Calculated properties

Task: estimate the PET-OMat-S (machine-learned potential) result for Hg2Cd3Se5 (R3m, #160) (-0.5% biaxial strain parallel to (10-10)).
Answer: cell volume per atom 30 Å³/atom

Q: What does rMS-RPBEl give for Al3InN2P2 (P3m1, #156)?
A: The cell volume per atom is 16 Å³/atom.

Task: estimate the PET-MAD-S 1.6 (machine-learned potential) result for HfSc2O5 (Cmcm, #63).
Answer: cell volume per atom 13 Å³/atom

Q: What does DFT-HSE06 give for Au2ScYGe2 (P3m1, #156) (+0.8% biaxial strain parallel to (0001))?
A: The cell volume per atom is 20 Å³/atom.

Task: estimate the DFT-r2SCAN result for ZnHgBe2Te4 (P3m1, #156).
Answer: cell volume per atom 27 Å³/atom

Q: What does DFT-PBEsol give for GaRh2BaAs (I4mm, #107) (+1% biaxial strain parallel to (100))?
A: The cell volume per atom is 21 Å³/atom.

Task: estimate the DFT (LDA) result for PbSn2Pt3 (R32, #155).
Answer: cell volume per atom 20 Å³/atom

Q: What does BEEF-vdW give for WLuO4 (P2/c, #13) (at 5 GPa)?
A: The cell volume per atom is 12 Å³/atom.

Q: What does DFT-PBEsol give for Hg2SnTeSSe (P2_1, #4) (remark: doubtful)?
A: The cell volume per atom is 30 Å³/atom.

Q: What does DFT-r2SCAN give for 8H-silicon carbide?
A: The cell volume per atom is 10 Å³/atom.
Experimentally, it has a volume of 10.34 Å³/atom (8-layer polytype, diffraction).

Task: estimate the rVV10 result for ZrMoS4 (Pm).
Answer: cell volume per atom 20 Å³/atom

Q: What does PET-OMAD-S (machine-learned potential) give for HfZr3Pt8 (Immm)?
A: The cell volume per atom is 17 Å³/atom.

Q: What does DFT-HSE06 give for cesium cyanide (CsCN) (Pmmn, #59)?
A: The cell volume per atom is 32 Å³/atom.

Q: What does HSEsol give for CaYAu2Ge2 (P-3m1)?
A: The cell volume per atom is 21 Å³/atom.

Q: What does OFR2 give for Sn3Pt4SiS4 (P1, #1)?
A: The cell volume per atom is 19 Å³/atom.

Task: estimate the DFT-PBEsol result for VTlK2Se4 (I-42m, #121) (at 0.5 GPa).
Answer: cell volume per atom 29 Å³/atom

Task: estimate the PBEsol+U result for GaAlCu2S4 (I-4, #82).
Answer: cell volume per atom 18 Å³/atom

Task: estimate the r2SCANh result for half-Heusler BiIrHf.
Answer: cell volume per atom 22 Å³/atom

Task: estimate the DFT-r2SCAN result for Co4NiTi (F-43m, #216) (remark: doubtful).
Answer: cell volume per atom 12 Å³/atom

Task: estimate the r2SCAN+SOC result for Mo3ZrTi4C4 (R3m, #160).
Answer: cell volume per atom 13 Å³/atom

Q: What does DFT-r2SCAN give for Zr2O (Pnnm)?
A: The cell volume per atom is 16 Å³/atom.

Q: What does DFT-PBEsol give for RhMo2Nb2Ta (I4mm, #107) (at 4 GPa)?
A: The cell volume per atom is 16 Å³/atom.

Task: estimate the PET-MAD-S 1.6 (machine-learned potential) result for BiMg4SbN6 (Cm, #8).
Answer: cell volume per atom 14 Å³/atom

Task: estimate the Hartree-Fock+SOC result for RhLiF4 (Cmmm, #65) (uniaxial [010] strain of +2.4%).
Answer: cell volume per atom 12 Å³/atom

Q: What does SCAN+rVV10 give for C54 titanium disilicide (Fddd, #70)?
A: The cell volume per atom is 14 Å³/atom.
Measurements on it find a volume of 14.14 Å³/atom (diffraction).

Q: What does DFT-r2SCAN give for CdMgSe2 (Cm, #8)?
A: The cell volume per atom is 28 Å³/atom.

Q: What does rVV10 give for MnScAsO (P4/nmm, #129) (+1% biaxial strain parallel to (001))?
A: The cell volume per atom is 15 Å³/atom.

Q: What does r2SCAN+rVV10 give for GaSb3STe5 (R3m, #160) (at 4 GPa)?
A: The cell volume per atom is 27 Å³/atom.

Q: What does HISS give for In2Al3AsP4 (R3m)?
A: The cell volume per atom is 23 Å³/atom.

Task: estimate the DFT-PBEsol result for BaSI (C2/m, #12).
Answer: cell volume per atom 35 Å³/atom

Task: estimate the HISS result for Pt2CoAl3 (P4/mmm).
Answer: cell volume per atom 13 Å³/atom

Q: What does MACE-MPA-0 (machine-learned potential) give for CaCu4Bi2 (R-3m)?
A: The cell volume per atom is 20 Å³/atom.